First-principles data

Formula; Space group; Case; lab value; Functional; Remark; Result
Zr5C3Sn2; C2/m, monoclinic; C-site N (NC) (site 2 of 2), 1 out of 9; -; r2SCAN; -; "lattice constant a 5.833 Å; lattice constant b 3.367 Å; lattice constant c 17.40 Å; mean distance from the doped site to its 6 nearest neighbours 2.326 Å; change in volume per atom -0.626 %"
CuGa2S3Br; P1; -; -; r2SCAN; doubtful; hole mass (harmonic mean over directions) 1.101 m_e
Ta2S; -; V substituting for Ta (13-fold site) in a sheet, 6.25% V; -; vdW-DF3-opt2; doubtful; work function 4.24 eV
Tl3SeF; P21/m; (010) surface, 8.5 Å film; -; PBEsol; -; surface energy 0.16 J/m²
PtBiS; P2_13, cubic; (001) slab, t_film = 9.4 Å; -; r2SCAN+SOC; doubtful: it includes the strain energy of another functional's geometry; surface energy 0.41 J/m²
AuPd2InSn2; P-3m1, trigonal; (11-20) slab, t_film = 9.1 Å; -; r2SCAN+SOC; doubtful: it includes the strain energy of another functional's geometry; surface energy 0.70 J/m²
NbMo2ReS8; Pmm2, orthorhombic; S-site F (FS) (next to 1 Mo and 2 Nb), 1 out of 16; -; r2SCAN+D3(BJ); -; "lattice constant a 3.206 Å; lattice constant b 12.01 Å; lattice constant c 5.521 Å; mean distance from the doped site to its 3 nearest neighbours 2.220 Å; change in volume per atom -1.054 %"
cotunnite HfO2; Pnma; W substituting for Hf, 1 in 8; -; HSE06; doubtful: it includes the strain energy of another functional's geometry; substitution energy 6.54 eV
Ca4In2O; I4_1/amd, tetragonal; Ca-site Mg (MgCa) (13-fold site), 1 out of 16; -; SG4; -; density of states within about 0.4 eV of the Fermi level 0.329 states/eV per atom
NaGaSe2; I-42d, tetragonal; -; -; HSE06; -; volume 26.7 Å³ per atom
CdHg3SeTe3; R3m, rhombohedral; Se-site Br (BrSe), 1 out of 4; -; HSE06; doubtful: it includes the strain energy of another functional's geometry; substitution energy -0.25 eV
ZrFeSb; P6_3mc, hexagonal; -; -; LDA; doubtful: it includes the strain energy of another functional's geometry; formation energy -0.48 eV per atom
ZrTi2WN2; Amm2, orthorhombic; (010) slab, t_film = 6.9 Å; -; MS0; -; work function 3.65 eV
Zr3CAs; Cmcm, orthorhombic; As-site Si (SiAs), 1 out of 6; -; optPBE-vdW; -; density of states within about 0.4 eV of the Fermi level 0.481 states/eV per atom
Ag3Pd2Sn; C2; -; -; HSE06; -; formation energy -0.23 eV per atom
Ta2TiC3; P-3m1, trigonal; neutral Ta vacancy (VTa) (site 2 of 2), 48-atom simulation cell; -; r2SCAN; -; "mean outward shift of the defect site's first shell of neighbours 0.056 Å; largest shift of a host atom 0.084 Å"
Ca6Mg2O; Fm-3m, cubic; O-site Cl (ClO), 1 out of 4; -; PBEsol; -; density of states within about 0.4 eV of the Fermi level 0.853 states/eV per atom
HfTaC2; P4/nmm; (110) surface, 4.5 Å film; -; r2SCAN; -; density of states within about 0.2 eV of the Fermi level 0.298 states/eV per atom
CrMnFeGa; F-43m; -; -; HSE06; -; density of states within about 0.4 eV of the Fermi level 0.114 states/eV per atom
NbV2Ga3F18; P-1, triclinic; -; -; r2SCAN; doubtful: it includes the strain energy of another functional's geometry; formation energy -2.74 eV per atom
B-Ta2O5; C2/c; -; Ta2O5 (Pmmm): volume = 12.73 Å³/atom (diffraction); r2SCAN; -; volume 12.0 Å³ per atom
Sc5Ge2Te2; Cmce, orthorhombic; Ge-site As (AsGe), 1 out of 8; -; PBEsol; -; density of states within about 0.4 eV of the Fermi level 0.801 states/eV per atom
SrInGeH; P3m1, trigonal; neutral In vacancy (VIn), 36-atom simulation cell; -; r2SCAN; -; "mean outward shift of the defect site's first shell of neighbours 0.240 Å; largest shift of a host atom 0.240 Å"
A15 Mo3Pt; Pm-3n, cubic; Pt-site Fe (FePt), 1 out of 8; -; r2SCAN; -; substitution energy 0.60 eV